Simulation summary

| Formula | Symmetry | System | Functional | Remark | Result | expt. |
|---|---|---|---|---|---|---|
| Ra2LaPO6 | Fm-3m | - | DFT (PBEsol) | - | density ρ 8.451 g cm⁻³; mean nearest-neighbour (NN) spacing 2.054 Å; lattice parameter a 8.263 Å; ⟨d_NN⟩ (P site, 6-fold coordination) 1.756 Å | - |
| Be₃Mg₂S₄Se | Imm2 | - | r2SCAN meta-GGA | - | density ρ 2.603 g cm⁻³; mean nearest-neighbour (NN) spacing 2.219 Å; lattice parameter a 3.648 Å; unit-cell edge length b 3.669 Å; lattice parameter c 26.97 Å; ⟨d_NN⟩ (Be site, 4-fold coordination) 2.175 Å | - |
| Al₃Pt₄Sn₅ | P-43m | - | r2SCAN meta-GGA | - | density ρ 9.897 g cm⁻³; mean nearest-neighbour (NN) spacing 2.681 Å; lattice parameter a 6.250 Å; mean nearest-neighbour (NN) distance of tin for a coordination number of 4 2.722 Å; mean nearest-neighbour (NN) distance of aluminum for a coordination number of 4 2.681 Å | - |
| S₄TaW | P-6m2 | - | r2SCAN+D3(BJ) | - | density ρ 7.357 g cm⁻³; mean nearest-neighbour (NN) spacing 2.434 Å; lattice parameter a 3.246 Å; lattice parameter c 12.19 Å; ⟨d_NN⟩ (Ta site, 6-fold coordination) 2.448 Å | - |
| RbScO2 | I-42d | - | HSE06 hybrid DFT | - | density ρ 3.494 g cm⁻³; mean nearest-neighbour (NN) spacing 2.216 Å; lattice parameter a 5.975 Å; lattice parameter c 8.650 Å; ⟨d_NN⟩ (Sc site, 4-fold coordination) 1.983 Å | - |
| HfAlB4 | P6/mmm | 1 + 1 superlattice | r2SCAN meta-GGA | - | density ρ 7.477 g cm⁻³; mean nearest-neighbour (NN) spacing 1.991 Å; lattice parameter a 3.042 Å; lattice parameter c 6.893 Å; mean nearest-neighbour (NN) distance of hafnium for a coordination number of 12 2.536 Å; mean nearest-neighbour (NN) distance of aluminum for a coordination number of 12 2.387 Å | - |
| B₂Ir₂Y | Fddd | - | r2SCAN meta-GGA | - | density ρ 11.29 g cm⁻³; mean nearest-neighbour (NN) spacing 2.245 Å; lattice parameter a 5.815 Å; unit-cell edge length b 9.287 Å; ⟨d_NN⟩ (Y site, 24-fold coordination) 3.347 Å | a = 5.751, b = 9.247, c = 10.832 Å (diffraction, on the paper's own axes) |
| AuBaP | P6₃/mmc | - | DFT (PBEsol) | - | density ρ 8.156 g cm⁻³; mean nearest-neighbour (NN) spacing 2.805 Å; lattice parameter a 4.358 Å; lattice parameter c 9.044 Å; ⟨d_NN⟩ (Au site, 3-fold coordination) 2.516 Å | a = 4.407, c = 8.998 Å (diffraction) |
| AuCuGeLa₂SnZn₄ | Amm2 | - | r2SCAN meta-GGA | - | density ρ 8.085 g cm⁻³; mean nearest-neighbour (NN) spacing 2.637 Å; lattice parameter a 6.196 Å; unit-cell edge length b 6.105 Å; lattice parameter c 10.76 Å; mean nearest-neighbour (NN) distance of germanium for a coordination number of 5 2.567 Å | - |
| Al₈CuHg₃ | Pm-3m | - | r2SCAN meta-GGA | - | density ρ 6.485 g cm⁻³; mean nearest-neighbour (NN) spacing 2.553 Å; lattice parameter a 6.088 Å; mean nearest-neighbour (NN) distance of mercury for a coordination number of 8 2.681 Å; mean nearest-neighbour (NN) distance of copper for a coordination number of 8 2.510 Å | - |
| rocksalt niobium carbide | - | under biaxial strain of +1% in the (110) plane | r2SCAN meta-GGA | - | density ρ 7.637 g cm⁻³; mean nearest-neighbour (NN) spacing 2.245 Å; minimum first-shell coordination distance d_min of C 2.245 Å; distance from C to its farthest first-shell neighbor 2.263 Å; ε_⊥ (normal to the (110) plane) -0.634 % | unstrained NbC (face-centred cubic, Fm-3m): density = 7.82 g/cm³ |
| N₂Ru₂TiV | Imm2 | - | r2SCAN meta-GGA | - | density ρ 8.113 g cm⁻³; mean nearest-neighbour (NN) spacing 1.999 Å; lattice parameter a 4.000 Å; unit-cell edge length b 4.108 Å; lattice parameter c 8.197 Å; ⟨d_NN⟩ (Ru site, 3-fold coordination) 2.081 Å | - |
| Ti6AgTe2 | P-62m | - | r2SCAN meta-GGA | - | density ρ 6.530 g cm⁻³; mean nearest-neighbour (NN) spacing 2.708 Å; lattice parameter a 7.217 Å; lattice parameter c 3.666 Å; ⟨d_NN⟩ (Ag site, 6-fold coordination) 2.581 Å | - |
| In2Al2GaP4As | Imm2 | - | r2SCAN meta-GGA | - | density ρ 4.010 g cm⁻³; mean nearest-neighbour (NN) spacing 2.412 Å; lattice parameter a 4.013 Å; unit-cell edge length b 20.02 Å; lattice parameter c 5.692 Å; mean nearest-neighbour (NN) distance of aluminum for a coordination number of 4 2.391 Å | - |
| C₂WZr | P-6 | - | r2SCAN meta-GGA | - | density ρ 10.16 g cm⁻³; mean nearest-neighbour (NN) spacing 2.166 Å; lattice parameter a 5.301 Å; lattice parameter c 6.024 Å; average first-shell bond length around the Zr site 2.277 Å | - |
| InS₃ | P1 | - | r2SCAN+D3(BJ) | - | density ρ 3.490 g cm⁻³; mean nearest-neighbour (NN) spacing 2.222 Å; lattice parameter a 3.964 Å; unit-cell edge length b 6.501 Å; lattice parameter c 8.523 Å; mean nearest-neighbour (NN) distance of sulfur for a coordination number of 2 2.282 Å | - |
| FeNi₃ | P4/mmm | - | DFT (PBEsol) | not the ground state | density ρ 9.093 g cm⁻³; mean nearest-neighbour (NN) spacing 2.463 Å; lattice parameter a 3.489 Å; lattice parameter c 6.959 Å; ⟨d_NN⟩ (Ni site, 12-fold coordination) 2.465 Å | - |
| Ge₂PbSi₂Sn | P-1 | - | r2SCAN meta-GGA | - | density ρ 5.566 g cm⁻³; mean nearest-neighbour (NN) spacing 2.487 Å; lattice parameter a 7.248 Å; unit-cell edge length b 7.298 Å; lattice parameter c 7.304 Å; mean nearest-neighbour (NN) distance of tin for a coordination number of 4 2.687 Å | - |
| Br₆Ca₂Sr | P-62m | - | r2SCAN meta-GGA | - | density ρ 4.184 g cm⁻³; mean nearest-neighbour (NN) spacing 3.058 Å; lattice parameter a 7.912 Å; lattice parameter c 4.737 Å; ⟨d_NN⟩ (Ca site, 9-fold coordination) 3.229 Å | - |
| AcAs₂N₂PZn₂ | Fmm2 | - | r2SCAN meta-GGA | - | density ρ 6.671 g cm⁻³; mean nearest-neighbour (NN) spacing 2.127 Å; lattice parameter a 7.873 Å; unit-cell edge length b 9.725 Å; lattice parameter c 7.369 Å; average N nearest-neighbor distance 1.615 Å | - |
| ordered HfS₁.₅Se₀.₅ | Pm | - | r2SCAN+rVV10 | - | density ρ 6.362 g cm⁻³; mean nearest-neighbour (NN) spacing 2.560 Å; lattice parameter a 5.989 Å; unit-cell edge length b 3.660 Å; lattice parameter c 6.336 Å; conventional unit cell angle β 90.12 ° | - |
| Cu₂NiW | P4/mmm | - | r2SCAN meta-GGA | - | density ρ 12.24 g cm⁻³; mean nearest-neighbour (NN) spacing 2.460 Å; lattice parameter a 3.479 Å; lattice parameter c 4.143 Å; ⟨d_NN⟩ (Cu site, 12-fold coordination) 2.623 Å | - |
| GeS₄Sb₂ | R-3m | - | r2SCAN+rVV10 | - | density ρ 4.590 g cm⁻³; mean nearest-neighbour (NN) spacing 2.673 Å; lattice parameter a 3.865 Å; lattice parameter c 37.28 Å; ⟨d_NN⟩ (Sb site, 6-fold coordination) 2.769 Å | - |
| AlCaOSb | P6₃mc | - | r2SCAN meta-GGA | - | density ρ 3.921 g cm⁻³; mean nearest-neighbour (NN) spacing 2.147 Å; lattice parameter a 4.126 Å; lattice parameter c 11.77 Å; ⟨d_NN⟩ (Sb site, 3-fold coordination) 2.626 Å | - |